ordered AgGaSe0.5Te1.5 in Pmm2, at 4.5 GPa; r2SCAN meta-GGA; lattice constant a: 3.920 Å; lattice constant b: 5.636 Å; lattice constant c: 8.087 Å; density: 7.593 g/cm³; mean distance to the nearest neighbour: 2.746 Å; mean distance from the Ag site to its 6 nearest neighbours: 2.868 Å
Ga6SeS5 in Cm; PBE+D3(BJ); lattice constant a: 15.64 Å; lattice constant b: 3.646 Å; lattice constant c: 11.44 Å; density: 4.083 g/cm³; mean distance to the nearest neighbour: 2.369 Å; β of the conventional cell: 124.9 °
ordered GaSe0.75S0.25 in R3m; PBE+D3(BJ); lattice constant a: 3.729 Å; lattice constant c: 47.10 Å; density: 4.813 g/cm³; mean distance to the nearest neighbour: 2.436 Å; shortest distance from Se to its first shell of neighbours: 2.463 Å; longest distance from Se to its first shell of neighbours: 2.464 Å
La8Ni2V2O17 in C2; PBE+U; lattice constant a: 11.31 Å; lattice constant b: 11.21 Å; lattice constant c: 6.873 Å; β of the conventional cell: 113.7 °
A15 trivanadium silicide in Pm-3n, at 4 GPa; r2SCAN meta-GGA; lattice constant a: 4.653 Å; density: 5.964 g/cm³; mean distance to the nearest neighbour: 2.395 Å; shortest distance from V to its first shell of neighbours: 2.326 Å; longest distance from V to its first shell of neighbours: 2.849 Å; change in volume: -1.871 % [observed: V3Si (Cr3Si type, Pm-3n) at ambient pressure: density 5.69 g/cm³; V3Si (Pm-3n) at ambient pressure: a = 4.71 Å]
ordered SnS1.5Se0.5 in P2_1/m, -2.25% (001) biaxial strain; PBE+D3(BJ); lattice constant a: 6.277 Å; lattice constant b: 3.629 Å; lattice constant c: 11.96 Å; density: 5.030 g/cm³; mean distance to the nearest neighbour: 2.585 Å; shortest distance from Se to its first shell of neighbours: 2.677 Å
AuSbS2 in C2/m, at 1.5 GPa; GGA-PBE; lattice constant a: 6.957 Å; lattice constant b: 3.872 Å; lattice constant c: 7.368 Å; density: 7.449 g/cm³; mean distance to the nearest neighbour: 2.634 Å; shortest distance from Au to its first shell of neighbours: 2.585 Å
InGaZnO4 in R3m, -3% uniaxial strain along [0001]; DFT-LDA; lattice constant a: 3.312 Å; lattice constant c: 24.72 Å; density: 6.658 g/cm³; mean distance to the nearest neighbour: 1.947 Å; shortest distance from In to its first shell of neighbours: 2.158 Å; longest distance from In to its first shell of neighbours: 2.172 Å [observed: InGaZnO4 (R-3m): density 6.1 g/cm³ (single crystal, epitaxial film, X-ray reflectivity)]
CrGaO3 in R32; GGA-PBEsol; lattice constant a: 4.997 Å; lattice constant c: 13.34 Å; density: 5.864 g/cm³; mean distance to the nearest neighbour: 1.946 Å; shortest distance from O to its first shell of neighbours: 1.936 Å; longest distance from O to its first shell of neighbours: 2.062 Å
YSc4InN6 in Cm, +2% biaxial strain in the (100) plane; r2SCAN meta-GGA; lattice constant a: 14.01 Å; lattice constant b: 3.327 Å; lattice constant c: 6.643 Å; density: 5.157 g/cm³; mean distance to the nearest neighbour: 2.239 Å; shortest distance from N to its first shell of neighbours: 2.175 Å
Mg3PSb in P3m1; GGA-PBEsol; lattice constant a: 4.353 Å; lattice constant c: 6.846 Å; density: 3.335 g/cm³; mean distance to the nearest neighbour: 2.697 Å; shortest distance from Sb to its first shell of neighbours: 2.758 Å; longest distance from Sb to its first shell of neighbours: 3.052 Å
TaWSe3Te in P3m1; rVV10; lattice constant a: 3.486 Å; lattice constant c: 13.32 Å; density: 8.641 g/cm³; mean distance to the nearest neighbour: 2.639 Å
ordered In0.5Al0.5Bi in R-3m, uniaxial strain ε = -3% along [0001]; GGA-PBE; lattice constant a: 4.323 Å; lattice constant c: 21.63 Å; density: 7.965 g/cm³; mean distance to the nearest neighbour: 3.020 Å; shortest distance from Al to its first shell of neighbours: 2.957 Å; longest distance from Al to its first shell of neighbours: 2.957 Å
CuPt-ordered In0.5Ga0.5Sb in R3m; GGA-PBE; lattice constant a: 4.534 Å; lattice constant c: 22.24 Å; density: 5.385 g/cm³; mean distance to the nearest neighbour: 2.735 Å; shortest distance from Sb to its first shell of neighbours: 2.688 Å; longest distance from Sb to its first shell of neighbours: 2.857 Å
orthorhombic tridymite (SiO2) in C2221, -1.2% uniaxial strain along [100]; GGA-PBE; lattice constant a: 4.988 Å; lattice constant b: 8.925 Å; lattice constant c: 8.353 Å; density: 2.147 g/cm³; mean distance to the nearest neighbour: 1.620 Å; shortest distance from Si to its first shell of neighbours: 1.616 Å [observed: SiO2 (C2221): a = 5.034, b = 8.755, c = 8.212 Å (diffraction, on the paper's own axes); unstrained SiO2 (α-tridymite, C2221): density 2.26 g/cm³ (natural mineral)]
ordered Sn0.5Si0.5O2 in P2, -1% (001) biaxial strain; GGA-PBE; lattice constant a: 5.795 Å; lattice constant b: 5.092 Å; lattice constant c: 9.537 Å; density: 3.733 g/cm³; mean distance to the nearest neighbour: 1.723 Å; shortest distance from Si to its first shell of neighbours: 1.619 Å
ordered MoSe0.5Te1.5 in P3m1, uniaxial strain ε = +1% along [0001]; rVV10; lattice constant a: 3.534 Å; lattice constant c: 14.09 Å; density: 7.125 g/cm³; mean distance to the nearest neighbour: 2.705 Å; shortest distance from Se to its first shell of neighbours: 2.602 Å; longest distance from Se to its first shell of neighbours: 2.602 Å
Cd2ZnSe3 in I-4m2, -2% biaxial strain in the (001) plane; GGA-PBE; lattice constant a: 4.174 Å; lattice constant c: 18.73 Å; density: 5.364 g/cm³; mean distance to the nearest neighbour: 2.580 Å; shortest distance from Cd to its first shell of neighbours: 2.660 Å; longest distance from Cd to its first shell of neighbours: 2.665 Å
monoclinic indium digermanate, uniaxial strain ε = +2.4% along [001]; GGA-PBEsol; lattice constant a: 6.613 Å; lattice constant b: 8.784 Å; lattice constant c: 5.079 Å; density: 5.606 g/cm³; mean distance to the nearest neighbour: 1.827 Å; shortest distance from In to its first shell of neighbours: 2.121 Å [observed: In2Ge2O7 (C2/m): a = 6.647, b = 8.773, c = 4.918 Å (300 K, X-ray diffraction, on the paper's own axes)]
Ga2AlP3 in Cmc21, +1.6% biaxial strain in the (100) plane; GGA-PBEsol; lattice constant a: 3.809 Å; lattice constant b: 20.27 Å; lattice constant c: 6.427 Å; density: 3.471 g/cm³; mean distance to the nearest neighbour: 2.367 Å; shortest distance from Ga to its first shell of neighbours: 2.365 Å
Pb2GaSbO6 in P4/mmm, +0.75% uniaxial strain along [110]; GGA-PBEsol; lattice constant a: 3.967 Å; lattice constant c: 7.990 Å; density: 9.271 g/cm³; mean distance to the nearest neighbour: 2.111 Å; shortest distance from Ga to its first shell of neighbours: 1.983 Å; longest distance from Ga to its first shell of neighbours: 2.029 Å
CaCoNiAs2 in I-4m2, +2% (110) biaxial strain; GGA-PBEsol; lattice constant a: 3.985 Å; lattice constant c: 10.22 Å; density: 6.301 g/cm³; mean distance to the nearest neighbour: 2.474 Å; shortest distance from Ni to its first shell of neighbours: 2.324 Å; longest distance from Ni to its first shell of neighbours: 2.324 Å
Ag5CuSn2 in Pm; GGA-PBEsol; lattice constant a: 5.047 Å; lattice constant b: 4.705 Å; lattice constant c: 5.893 Å; density: 9.972 g/cm³; mean distance to the nearest neighbour: 2.849 Å; β of the conventional cell: 90.34 °
ordered YScAl0.5In1.5N4 in P2, uniaxial strain ε = -0.75% along [001]; GGA-PBE; lattice constant a: 5.659 Å; lattice constant b: 6.655 Å; lattice constant c: 5.639 Å; density: 6.191 g/cm³; mean distance to the nearest neighbour: 2.231 Å; shortest distance from Sc to its first shell of neighbours: 2.213 Å
Ag2PdPbO4 in I-4m2; GGA-PBEsol; lattice constant a: 4.531 Å; lattice constant c: 10.44 Å; density: 9.191 g/cm³; mean distance to the nearest neighbour: 2.186 Å; shortest distance from Pd to its first shell of neighbours: 1.995 Å; longest distance from Pd to its first shell of neighbours: 1.995 Å
beta-silver(I) telluride in P2_1/c, +3% (001) biaxial strain; GGA-PBE; lattice constant a: 8.257 Å; lattice constant b: 4.666 Å; lattice constant c: 8.929 Å; density: 7.876 g/cm³; mean distance to the nearest neighbour: 2.866 Å; shortest distance from Ag to its first shell of neighbours: 2.827 Å [observed: Ag2Te (monoclinic beta phase, P21/c): a = 8.162, b = 4.467, c = 8.973 Å (P21/c setting, on the paper's own axes); unstrained Ag2Te (hessite, P21/c): density 8.405 g/cm³ (X-ray density)]
MoP2 (molybdenum diphosphide) in C2/m, +1.5% (001) biaxial strain; GGA-PBE; lattice constant a: 8.646 Å; lattice constant b: 3.214 Å; lattice constant c: 7.478 Å; density: 5.807 g/cm³; mean distance to the nearest neighbour: 2.418 Å; shortest distance from P to its first shell of neighbours: 2.236 Å [observed: MoP2 (C2/m): c = 7.472 Å (X-ray diffraction, on the paper's own axes)]
CuAl2-type chromium diantimonide, ferromagnetic (001) sheets with alternating magnetization; GGA-PBE; lattice constant a: 6.574 Å; lattice constant c: 5.994 Å; density: 7.576 g/cm³; mean distance to the nearest neighbour: 2.897 Å [observed: CrSb2 (loellingite, Pnnm): density 7.25 g/cm³ (80 K)]
ScGaO3 in R32; GGA-PBE; lattice constant a: 5.210 Å; lattice constant c: 14.11 Å; density: 4.885 g/cm³; mean distance to the nearest neighbour: 2.016 Å; shortest distance from O to its first shell of neighbours: 1.988 Å; longest distance from O to its first shell of neighbours: 2.223 Å
FeB-type lanthanum monosilicide in Pnma; r2SCAN meta-GGA; lattice constant a: 8.494 Å; lattice constant b: 4.008 Å; lattice constant c: 6.071 Å; density: 5.366 g/cm³; mean distance to the nearest neighbour: 2.834 Å [observed: a = 8.38, b = 3.99, c = 6.02 Å (diffraction, on the paper's own axes), density 5.386 g/cm³ (orthorhombic, X-ray density)]
Ba2CaTeO6 in Fm-3m, at 6 GPa; GGA-PBEsol; lattice constant a: 8.268 Å; density: 6.325 g/cm³; mean distance to the nearest neighbour: 2.152 Å; shortest distance from Ca to its first shell of neighbours: 2.212 Å; longest distance from Ca to its first shell of neighbours: 2.212 Å; change in volume: -4.515 % [observed: Ba2CaTeO6 (cubic double perovskite (elpasolite type), Fm-3m) at ambient pressure: a = 8.354 Å (single crystal, 293 K, single-crystal X-ray diffraction); Ba2CaTeO6 (perovskite-type, Fm-3m) at ambient pressure: density 6.04 g/cm³ (X-ray density)]
Sc3GaN4 in Pm; GGA-PBE; lattice constant a: 4.543 Å; lattice constant b: 3.622 Å; lattice constant c: 6.363 Å; density: 4.133 g/cm³; mean distance to the nearest neighbour: 2.080 Å; β of the conventional cell: 90.02 °